We ran r²SCAN on double perovskite Ba<sub>2</sub>AgIO<sub>6</sub> and found that its volume is 15.2 Å³ per atom.
We ran r²SCAN on GdZr<sub>2</sub>Ir<sub>3</sub>Sb<sub>3</sub> (No. 44) and found that its volume is 22.0 Å³ per atom.
When HfSb (No. 198) is calculated with r²SCAN, the volume is 22.1 Å³ per atom.
We ran r²SCAN on WFeP<sub>2</sub> (No. 194) (spin-paired calculation) and found that its volume is 13.1 Å³ per atom.
We ran r²SCAN on W<sub>2</sub>ReCN<sub>2</sub> (No. 123) and found that its volume is 11.6 Å³ per atom.
We ran r²SCAN on NaLiSiO<sub>3</sub> (No. 33) and found that its volume is 11.3 Å³ per atom.
We ran r²SCAN on rosiaite-type NiSb2O6 (P-31m) and found that its volume is 11.4 Å³ per atom.
We ran r²SCAN+U on Cr(BF4)F (C2) and found that its volume is 11.8 Å³ per atom.
We ran r²SCAN on Ra<sub>2</sub>MgReO<sub>6</sub> (No. 225) and found that its volume is 13.8 Å³ per atom.
We ran r²SCAN+rVV10 on AgBiSe<sub>2</sub> (No. 186) and found that its volume is 27.2 Å³ per atom. Experiment gives AgBiSe2 (R-3m) a volume of 24.77 Å³/atom (diffraction).
We ran r²SCAN on MoP<sub>6</sub> (No. 65) and found that its volume is 18.1 Å³ per atom.
When Cu<sub>2</sub>MgO<sub>4</sub> (No. 12) is calculated with r²SCAN, the volume is 10.1 Å³ per atom.